Calculations on In₃BiO₇ (Cmcm) with PBEsol yield a DOS near EF (about ±0.4 eV) of 0.221 states/eV per atom, a Voigt–Reuss–Hill shear modulus of 55.70 GPa, a Young's modulus E in the Hill approximation of 149.5 GPa, a max. Γ phonon freq. (computed cell) of 720.7 cm^-1, a Poisson's ratio from the Hill-averaged bulk and shear moduli of 0.342 and a longitudinal sound velocity vl (polycrystalline) of 5.438 km s⁻¹. Calculations on KRb₂YI₆ (R3̄) with PET-OMat-S (machine-learned potential) yield an atomic volume of 51 Å3/atom. With N12, we obtain for Pb₅SnTe₆ (C2/m) an enthalpy of formation of -0.3 eV/atom. Calculations on InAl3AsBi3 (Amm2) with r²SCAN (remark: without LO-TO splitting) yield a highest optical phonon frequency at Γ of 323 cm^-1. Calculations on CuPt4 (I4/m) (-0.8% biaxial strain in the (001) plane) with r²SCAN yield an atomic volume of 15 Å3/atom. With SOGGA11, we obtain for BaPt₃ (R3̄m) a DOS near EF (about ±0.2 eV) of 0.488 states/eV per atom. Calculations on BaCaSe2 (P63/mmc) with PBEsol yield an atomic volume of 30 Å3/atom. With MACE-MPA-0 (machine-learned potential), we obtain for BaZnOS (P3m1) an atomic volume of 22 Å3/atom. As measured, BaZnOS (Cmcm) has a volume of 19.47 Å³/atom (240 K, diffraction). With HSE12+SOC, we obtain for HgZn₅S₄Se₂ (P3m1) a calculated band-gap energy of 2.2 eV. With r2SCAN+rVV10+SOC, we obtain for Mo₄W₅ (P3̄m1) an atomic volume of 16 Å3/atom. Calculations on Zr₆CO₂ (P3̄1m) with PBEsol yield a lowest q = 0 optical phonon frequency ν_opt (minus sign if imaginary) of 108.0 cm^-1. Calculations on RaAuSeF (P4/nmm) (-1.5% biaxial strain parallel to (110)) with B1WC yield a calculated band-gap energy of 1.1 eV. With PBEsol, we obtain for LiNbOsGe (F-43m) a calculated band-gap energy of 0.2 eV. Calculations on NaAg₂BiBr₃Cl₃ (P1) with PBEsol yield a direction-averaged optical dielectric constant of 4.500 and a static refractive index n(0) averaged over directions of 2.121. Calculations on Sc₄In₃N₇ (R3m) with r²SCAN yield a lowest q = 0 optical phonon frequency ν_opt (minus sign if imaginary) of 67.19 cm^-1, a direction-averaged optical dielectric constant of 8.557 and a static refractive index n(0) averaged over directions of 2.925. With PBEsol+DMFT, we obtain for TiS (P6₃/mmc) a largest screened d-shell local moment in the paramagnetic phase of 0.203 μB, a largest instantaneous d-shell magnetic moment of 1.622 μB and a mass enhancement m*/m of 1.289.